PET-MAD-S 1.6 (machine-learned potential) run on CuAlSSe (R3m) finished: elastic stiffness c44 = 20.10 GPa, Poisson's ratio (Voigt–Reuss–Hill average) = 0.295, polycrystalline longitudinal sound velocity = 4.861 km s⁻¹, aggregate shear-wave velocity V_S = 2.621 km s⁻¹, elastic-constant Debye temperature T_D = 320.4 K
r2SCAN run on Sr2HfPbO6 (Fm-3m), at 1.5 GPa (remark: doubtful) finished: directional harmonic mean hole mass ⟨1/m_h*⟩⁻¹ = 1.250 m0
LDA run on MoPtNiAl3 (Amm2) (remark: doubtful: it includes the strain energy of another functional's geometry) finished: formation energy = -0.6 eV atom⁻¹
PBEsol run on HfNbO₆PbSr (F-43m), -0.5% (001) biaxial strain finished: V/N = 13 Å³/atom
rev-vdW-DF2 run on cubic palladium diselenide, under uniaxial strain of +2.4% in the [001] direction, other dimensions fixed finished: mean nearest-neighbor separation = 2.511 angstrom, shortest Pd nearest-neighbour distance = 2.607 angstrom, longest Pd–neighbour distance in the first coordination sphere = 2.664 angstrom
vdW-DF-C09 run on La₂O₆PbSn (P4/mmm) finished: formation energy = -2.0 eV atom⁻¹
PBEsol run on zirconium cobalt hydride (ZrCoH₃) (Cmcm) finished: a = 3.510 angstrom, unit-cell edge length b = 10.28 angstrom, lattice constant c = 4.229 angstrom, crystal density = 6.669 g/cm^3, mean nearest-neighbor separation = 1.729 angstrom; vs observed: a = 3.527, b = 10.463, c = 4.343 Å (powder, 298 K, diffraction, on the paper's own axes), density = 6.5 g/cm³
HSE06 run on BiGeSbTe₄, 2D slab (remark: doubtful: the step to a band edge, which was taken from another method's bands, may not hold here) finished: E_vac − E_VBM = 5.3 eV
PET-OMat-S (machine-learned potential) run on CoNi₂PtSi₄ (Pm), -1% (010) biaxial strain finished: strain energy per atom = 1.076 meV atom⁻¹, mean in-plane normal stress in the tension-positive convention = -1.271 GPa
PET-MAD-S 1.6 (machine-learned potential) run on Hf₂N₅Nb₃ (R-3m) finished: formation energy = -1.5 eV atom⁻¹
PBEsol run on H2MnO2, sheet finished: electron affinity χ = 1.7 eV
revTPSS run on AlB₃Sb₄ (P-43m) finished: V/N = 21 Å³/atom
PBE run on copper(II) chloride (CuCl₂), 2D slab, biaxial in-plane strain ε = +0.5% finished: electron affinity χ = 6.4 eV
PBE+D3 run on zinc silicon nitride (ZnSiN₂) (R-3m) finished: bulk elastic modulus = 241 GPa
GW (G0W0 from PBE) run on rocksalt calcium oxide finished: calculated direct band gap = 6.151 eV; vs observed: smallest direct gap = 6.88 eV (NaCl structure, 2 K, at X)
PBE run on LaIr3GeSi (P63/mmc) finished: DOS within ~0.4 eV of E_F = 0.301 states/eV per atom, configurational energy (P6/mmm ordering taken as zero) = 19.49 meV atom⁻¹
PBEsol run on InN₂Sc (P-3m1) finished: directional harmonic mean hole mass ⟨1/m_h*⟩⁻¹ = 0.403 m0, G_H = 124.2 GPa, VRH Young's modulus = 307.5 GPa, elastic stiffness c11 = 381.2 GPa, elastic stiffness c12 = 110.9 GPa
WC run on niobium iron antimonide half-Heusler, under uniaxial strain of +4.5% in the [001] direction, other dimensions fixed finished: calculated direct band gap = 1.034 eV
PBE+D2 run on SnTe₂Zn (P-6m2) (remark: doubtful: the gap is so narrow that the bands may be crossed or inverted) finished: calculated direct band gap = 0.335 eV
MACE-MPA-0 (machine-learned potential) run on Bi₃Ni₄Sb (P-6m2) finished: bulk elastic modulus = 92 GPa
PBE run on B₈MoW₃ (P3m1), ε_[0001] = +0.8%, uniaxial finished: calculated band gap = 0.0 eV
GFN1-xTB (tight binding) run on GaInP₂ (P3m1), -0.8% (0001) biaxial strain (remark: without LO-TO splitting) finished: highest optical phonon frequency at Γ = 345 cm-1; vs observed: unstrained GaInP2 (alloy, F-43m): highest zone-centre phonon = 372 cm⁻¹ (infrared transmission)
PBE+U run on Al₆Cu₆Gd (Immm) finished: a = 5.104 angstrom, unit-cell edge length b = 8.627 angstrom, lattice constant c = 8.745 angstrom
PBEsol run on Au₅Rb (P6/mmm) finished: DOS within ~0.2 eV of E_F = 0.224 states/eV per atom